Calculated properties

monoclinic Mg1 O8 V4 (Cm, No. 8) by r²SCAN+U → volume 11.5 Å³ per atom
Ti4CrAu3 (P4/mmm) by r2SCAN meta-GGA → volume 16.3 Å³ per atom
SnTeSe (Pmn21) by r²SCAN+rVV10 → volume 29.4 Å³ per atom
rhombohedral Fe6 Ge4 Li1 (R-3m, No. 166) by r2SCAN meta-GGA → volume 13.1 Å³ per atom; vs experiment: volume 13.13 Å³/atom (diffraction)